First-principles data

r²SCAN gives Ge5Si2 [Imm2, no. 44] a theoretical largest spacing between adjacent energy levels near the Fermi level of 0.758 eV and a theoretical energy of the lowest unoccupied state relative to the highest occupied state of 0.758 eV.
r²SCAN predicts that a sulfur dopant on an arsenic site in AsP3Si2Zn2 [C2, no. 5] (site fraction 1/4) has a theoretical largest spacing between adjacent energy levels near the Fermi level of 1.410 eV and a theoretical energy of the lowest unoccupied state relative to the highest occupied state of 0.000 eV.
HSE gives Cd5Hg3S4Se4 [R3m, no. 160] a theoretical largest spacing between adjacent energy levels near the Fermi level of 0.640 eV and a theoretical energy of the lowest unoccupied state relative to the highest occupied state of 0.640 eV.
GGA-PBEsol predicts that a selenium dopant on a tellurium site (site 3 of 5) in Ge3SbTe5Tl [Cm, no. 8] (site fraction 1/15) has a theoretical largest spacing between adjacent energy levels near the Fermi level of 0.209 eV and a theoretical energy of the lowest unoccupied state relative to the highest occupied state of 0.209 eV.
DFT-LDA gives neutral oxygen in an interstitial position in Cs2H4Mg [I4/mmm, no. 139] (supercell size: 63 atoms) a theoretical largest spacing between adjacent energy levels near the Fermi level of 2.686 eV and a theoretical energy of the lowest unoccupied state relative to the highest occupied state of 2.686 eV.
HSE12 gives neutral antisite indium on the aluminum sublattice (site 2 of 2) in Al2Ga3In2Sb7 [Imm2, no. 44] (supercell size: 28 atoms) a theoretical largest spacing between adjacent energy levels near the Fermi level of 1.042 eV and a theoretical energy of the lowest unoccupied state relative to the highest occupied state of 1.042 eV.
HSE predicts that MgO6V2 [C2/m, no. 12] (remark: doubtful: this method may have relaxed the cell to another structure than the given one) has a theoretical largest spacing between adjacent energy levels near the Fermi level of 4.105 eV and a theoretical energy of the lowest unoccupied state relative to the highest occupied state of 4.105 eV.
PBEsol+U predicts that Nb substituting for Hf in HfGaF5 [C2/c] (1 in 4) has a theoretical largest spacing between adjacent energy levels near the Fermi level of 1.960 eV and a theoretical energy of the lowest unoccupied state relative to the highest occupied state of 0.551 eV.
r²SCAN gives Ti substituting for Nb (6-fold site) in LuAlNb2O8 [P1] (1 in 6) (remark: doubtful) a theoretical largest spacing between adjacent energy levels near the Fermi level of 2.428 eV.
HSE predicts that a chlorine dopant on a bromine site in BaBrHO [Pnma, no. 62] (site fraction 1/8) has a theoretical largest spacing between adjacent energy levels near the Fermi level of 5.743 eV and a theoretical energy of the lowest unoccupied state relative to the highest occupied state of 5.743 eV.
HSE gives a neutral Rb vacancy in RbMg4Sb3 [P4/mmm] (32-atom cell) a theoretical largest spacing between adjacent energy levels near the Fermi level of 1.378 eV and a theoretical energy of the lowest unoccupied state relative to the highest occupied state of 0.000 eV.
HSE12 predicts that a neutral vacancy on the bromine sublattice in a sheet of BrH2Lu (supercell size: 32 atoms) has a theoretical largest spacing between adjacent energy levels near the Fermi level of 1.364 eV, a theoretical energy of the lowest unoccupied state relative to the highest occupied state of 1.364 eV, a net magnetic moment of the simulation cell (spin only) of 1 μ_B and a highest spin magnetic moment among all atomic sites of 0.043 μ_B.
HSE gives a phosphorus dopant on a silicon site (next to 4 Sn) in GeSi4Sn5 [Cm, no. 8] (site fraction 1/12) a theoretical largest spacing between adjacent energy levels near the Fermi level of 0.572 eV and a theoretical energy of the lowest unoccupied state relative to the highest occupied state of 0.000 eV.
HSE predicts that a sulfur dopant on a chlorine site in BiCl6CoTl [P312, no. 149] (site fraction 1/18) has a theoretical largest spacing between adjacent energy levels near the Fermi level of 1.852 eV, a theoretical energy of the lowest unoccupied state relative to the highest occupied state of 1.691 eV, a net magnetic moment of the simulation cell (spin only) of 10 μ_B and a highest spin magnetic moment among all atomic sites of 2.734 μ_B.
TM gives a cadmium dopant on an indium site in InN4ScY2 [C2/m, no. 12] (site fraction 1/4) a theoretical largest spacing between adjacent energy levels near the Fermi level of 1.030 eV and a theoretical energy of the lowest unoccupied state relative to the highest occupied state of 0.000 eV.
BEEF-vdW gives a magnesium dopant on a manganese site in F6MnSn [P-1, no. 2] (site fraction 1/4) a theoretical largest spacing between adjacent energy levels near the Fermi level of 1.798 eV and a theoretical energy of the lowest unoccupied state relative to the highest occupied state of 1.798 eV.
DD-r²SCANH gives a neutral vacancy on the strontium sublattice in C2N4SrZn [P2_1/m, no. 11] (supercell size: 32 atoms) (remark: doubtful: the moment doesn't fit the electron count, so bands are partly filled on this k-mesh) a theoretical largest spacing between adjacent energy levels near the Fermi level of 3.712 eV, a theoretical energy of the lowest unoccupied state relative to the highest occupied state of 0.000 eV, a net magnetic moment of the simulation cell (spin only) of 1.5 μ_B and a highest spin magnetic moment among all atomic sites of 0.416 μ_B.
HSE predicts that an indium dopant on a lead site (site 1 of 3) in Pb3Se4Sn2Te [Cm, no. 8] (site fraction 1/9) (remark: doubtful: the cells may differ in a second way, such as a distortion that only some of them made, so their differences needn't come from the stated change) has a theoretical largest spacing between adjacent energy levels near the Fermi level of 0.382 eV.
WC predicts that O11Sr4Zr4 [P1, no. 1] has a theoretical largest spacing between adjacent energy levels near the Fermi level of 2.547 eV and a theoretical energy of the lowest unoccupied state relative to the highest occupied state of 0.276 eV.
HSE gives BP6Pt3Si8 [P1, no. 1] (distant dopant pair) (remark: doubtful) a theoretical largest spacing between adjacent energy levels near the Fermi level of 0.840 eV.
B1WC gives a neutral vacancy on the bromine sublattice (12-fold site) in layered antiperovskite Br3Li7O2 [I4/mmm, no. 139] (supercell size: 24 atoms) (remark: doubtful: a hybrid seldom loses a moment, so this one has probably kept a false state from its start) a theoretical largest spacing between adjacent energy levels near the Fermi level of 3.405 eV, a theoretical energy of the lowest unoccupied state relative to the highest occupied state of 0.000 eV, a net magnetic moment of the simulation cell (spin only) of 0.000 μ_B and a highest spin magnetic moment among all atomic sites of 0.000 μ_B.
DD-r²SCANH predicts that a cobalt dopant on a boron site in BCuS2 [I-42d, no. 122] (site fraction 1/10) has a theoretical largest spacing between adjacent energy levels near the Fermi level of 1.756 eV, a theoretical energy of the lowest unoccupied state relative to the highest occupied state of 0.000 eV, a net magnetic moment of the simulation cell (spin only) of 2 μ_B and a highest spin magnetic moment among all atomic sites of 2.284 μ_B. In the lab, undoped BCuS2 (I-42d) shows a band gap of 3.61 eV (powder, UV-Vis diffuse reflectance).
DFT-LDA predicts that Cd substituting for Cu in CuAlSe2 [P42/m] (1 in 8) has a theoretical largest spacing between adjacent energy levels near the Fermi level of 1.181 eV and a theoretical energy of the lowest unoccupied state relative to the highest occupied state of 0.141 eV. In experiments on undoped CuAlSe2 (chalcopyrite, I-42d), the band gap is 2.67 eV.
WC predicts that a neutral Mg-on-Ti antisite in inverse spinel Mg2TiO4 [Imma] (28-atom cell) has a theoretical largest spacing between adjacent energy levels near the Fermi level of 2.456 eV and a theoretical energy of the lowest unoccupied state relative to the highest occupied state of 0.000 eV.